ordered ZnSe₀.₈Te₀.₂ [Imm2] was studied in PBEsol, where its calculated largest gap near EF equals 0.885 eV and its calculated energy gap between occupied and unoccupied states equals 0.885 eV.
Experimentally, undoped GeO2 (amorphous) has an optical gap of 5.6 eV (absorption edge, fused glass). Within LDA, Co substituting for Ge in α-cristobalite GeO2 [P41212] (1 in 8) (remark: doubtful) is found to have a calculated largest gap near EF of 1.084 eV.
When undoped PbSnO3 (Fd-3m) is measured, the band gap is 2.8 eV (powder, UV-vis diffuse reflectance). The Al_Sn defect in PbSnO₃ [R3̄] (on 1 of 8 sublattice sites) was studied in BEEF-vdW, where its calculated largest gap near EF equals 3.253 eV and its calculated energy gap between occupied and unoccupied states equals 0.000 eV.
Within LDA, the W_Ta defect in LiCu₂TaSe₄ [P4̄2m] (on 1 of 4 sublattice sites) is found to have a calculated largest gap near EF of 1.151 eV and a calculated energy gap between occupied and unoccupied states of 0.000 eV.
The neutral Vac_Mg defect in MgFeAlO₄ [Imma] (28 atoms/cell) was studied in LC-ωPBE (remark: doubtful), where its calculated largest gap near EF equals 6.444 eV.
Within HSE06, a neutral Hg vacancy (site 1 of 4) in CdHg2Te3 [P3m1] (36-atom cell) is found to have a calculated largest gap near EF of 0.403 eV and a calculated energy gap between occupied and unoccupied states of 0.000 eV.
Within HSE06, the neutral Vac_Sn defect (3-fold site) in alpha-SnF₂ (48 atoms/cell) is found to have a calculated largest gap near EF of 3.760 eV and a calculated energy gap between occupied and unoccupied states of 3.760 eV.
Within LDA, the Cl_O defect (site 2 of 2) in NaFeO₂ [Pc] (on 1 of 16 sublattice sites) (remark: doubtful: the moment doesn't fit the electron count, so bands are partly filled on this k-mesh) is found to have a calculated largest gap near EF of 1.119 eV and a calculated energy gap between occupied and unoccupied states of 0.000 eV.
Within B1WC, the neutral Se_S defect in Hf₃TiS₂Se₆ [C2/m] (36 atoms/cell) is found to have a calculated largest gap near EF of 0.846 eV and a calculated energy gap between occupied and unoccupied states of 0.846 eV.
Measurements on undoped SrHfO3 (cubic perovskite, Pm-3m) find a band gap of 6.1 eV. The neutral Hfᵢ defect in SrHfO₃ [R3̄] (30 atoms/cell) was studied in HSE06, where its calculated largest gap near EF equals 3.552 eV and its calculated energy gap between occupied and unoccupied states equals 0.341 eV.
Within HSE06, the F_O defect (3-fold site) in NiZnGeO₄ [Cmcm] (x_F = 12.5%) (remark: not the ground state) is found to have a calculated largest gap near EF of 0.957 eV, a calculated energy gap between occupied and unoccupied states of 0.466 eV, a net spin magnetic moment per cell of 3 μB and a largest local magnetic moment (spin contribution) of 1.759 μB.
As measured, KLaGeS4 (P21) has a band gap of 3.34 eV. Within r2SCANh, KLaGeS₄ [P2₁] is found to have a calculated largest gap near EF of 3.495 eV and a calculated energy gap between occupied and unoccupied states of 3.495 eV.
Within HSE06, Al substituting for Zn in ZnSiN2 [I-42d] (1 in 8) is found to have a calculated largest gap near EF of 4.230 eV and a calculated energy gap between occupied and unoccupied states of 0.000 eV.
Within HSEsol, ordered Cs₀.₇₅Rb₀.₂₅Br [Cmmm] is found to have a calculated largest gap near EF of 5.274 eV and a calculated energy gap between occupied and unoccupied states of 5.274 eV.
Within GLLB-SC, the Cl_N defect in pyrite-type GeN₂ (x_Cl = 6.25%) is found to have a calculated largest gap near EF of 2.242 eV and a calculated energy gap between occupied and unoccupied states of 2.242 eV.
Sr₃Sn₂O₇ [Cmcm] was studied in PBEsol, where its calculated largest gap near EF equals 2.397 eV and its calculated energy gap between occupied and unoccupied states equals 2.397 eV.